Simulation summary

compound  symmetry  case  method  remark  highest zone-center phonon frequency [cm-1]  measured
rhombohedral Se8Te3W  No. 166  -  rVV10  without LO-TO splitting  195  -
tetragonal CrVW  No. 107  -  GGA-PBEsol  without LO-TO splitting  340  -
cubic CdO  No. 221  -  GGA-PBEsol  without LO-TO splitting  132  CdO (rocksalt, Fm-3m): highest zone-centre phonon 262 cm⁻¹ (infrared measurements)
trigonal As2SeTh2  No. 164  -  GGA-PBEsol  without LO-TO splitting  177  -
hexagonal CaPdTe  No. 187  -  PET-MAD-S 1.6 (machine-learned potential)  without LO-TO splitting  195  -
rhombohedral Cl2CsIn  No. 166  -  PET-MAD-S 1.6 (machine-learned potential)  without LO-TO splitting  137  -
orthorhombic AgCu3Nb6  No. 38  -2.25% equibiaxial strain in (010), other strain components zero  GGA-PBEsol  without LO-TO splitting  270  -
tetragonal Hf2N  No. 141  -  SevenNet-0 (machine-learned potential)  without LO-TO splitting  422  -
tetragonal GeHgIn2Sr  No. 107  -  BEEF-vdW  without LO-TO splitting  160  -
AgCuHgSnTe4  I-4  at 6 GPa  PET-OMAD-S (machine-learned potential)  without LO-TO splitting  227  -
rhombohedral Ga5InP6  No. 146  -  GGA-PBEsol  without LO-TO splitting  379  -
TeCl3  Cm  at 2 GPa  r2SCAN+D3(BJ)  without LO-TO splitting  325  -